## A15 vanadium-gallium
rev-vdW-DF2 results
a-axis length: 4.751 Å
experiment: a = 4.816 Å (A15)

## corundum-type rhodium(III) oxide
revPBE results
heat of formation: -0.5 eV per atom
experiment: Rh2O3 (phase not stated): formation enthalpy = -383 kJ/mol (298 K)

## schreibersite (triiron phosphide)
PBE+U results
remark: in its own antiferromagnetic order
magnetic moment: 0.0 μ_B/atom
experiment: saturation moment per atom = 1.381 μB (magnetization extrapolated to infinite field and 0 K)

## akimotoite (magnesium metasilicate) (R-3)
optB88-vdW results
bulk elastic modulus: 197 GPa
experiment: bulk modulus = 212 GPa (ilmenite structure, 298 K, adiabatic)

## EuCd2P2 (P-3m1)
BLYP results
Eu spin magnetic moment m_s: 6.81 μB

## ε-iron monosilicide (P2_13)
r²SCAN0 results
remark: in its own antiferromagnetic order
magnetic moment: 0.0 μ_B/atom
experiment: FeSi (phase not stated): saturation moment per atom = 0.1 μB (5 K, disordered alloy, per Fe atom, magnetisation measurements)

## chalcopyrite zinc tin arsenide
PBE+D3 results
shear modulus of a randomly oriented polycrystal: 31.5 GPa
tensile modulus (isotropic): 80.4 GPa
ν_iso: 0.275
single-crystal elastic constant C11: 86.0 GPa
single-crystal elastic constant C12: 46.5 GPa
single-crystal elastic constant C13: 45.9 GPa
experiment: Young's modulus = 98 GPa

## KBOC (R3m)
r²SCANh results
a-axis length: 10.052 Å
c: 8.852 Å
experiment: a = 10.062, c = 8.836 Å (293 K, diffraction)

## ZnWO4 (P2/c)
r²SCAN+D3 results
single-crystal elastic constant C33: 306 GPa
single-crystal elastic constant C44: 70.4 GPa
single-crystal elastic constant C66: 30.7 GPa

## potassium trimolybdate (C2/c)
r²SCAN+D4 results
a-axis length: 13.949 Å
length of lattice vector b: 7.854 Å
c: 8.846 Å
crystallographic angle β: 99.23 degrees

## calcite-type magnesium carbonate
RPBE results
heat of formation: -1.9 eV per atom
experiment: formation enthalpy = -1095.8 kJ/mol (298 K)

## tungsten tetraboride (P6_3/mmc)
PET-OMAD, Reuss's bound at 300 K, on a structure that the potential relaxed and DFT didn't results
bulk elastic modulus: 247 GPa
experiment: WB4 (hexagonal hP10, P63/mmc): bulk modulus = 262.5 GPa (single crystal, 295 K, single-crystal X-ray diffraction under pressure to 54 GPa)

## Cu3CdTi4O12 (Im-3)
PBE0 results
heat of formation: -2.2 eV per atom

## Cs (Im-3m)
rev-vdW-DF2 results
remark: from a calculation that gave no moduli
single-crystal elastic constant C11: 2.4 GPa
single-crystal elastic constant C12: 2.1 GPa
single-crystal elastic constant C13: 2.1 GPa
single-crystal elastic constant C33: 2.4 GPa
single-crystal elastic constant C44: 1.5 GPa
single-crystal elastic constant C66: 1.5 GPa
experiment: C11 = 2.47 GPa (bcc, single crystal, 78 K), C12 = 2.06 GPa (cubic, single crystal, 78 K), C44 = 1.5 GPa (bcc, 298 K)

## orthorhombic yttrium orthoferrite (Pnma)
r²SCAN+rVV10 results
a-axis length: 5.591 Å
length of lattice vector b: 7.574 Å
c: 5.253 Å
experiment: a = 5.591, b = 7.605, c = 5.283 Å (orthorhombic perovskite, 300 K, Pnma setting, powder XRD, on the paper's own axes)

## caesium sulfate (Pnma)
MS2 results
heat of formation: -1.9 eV per atom
experiment: formation enthalpy = -339.38 kcal/mol (II, single crystal)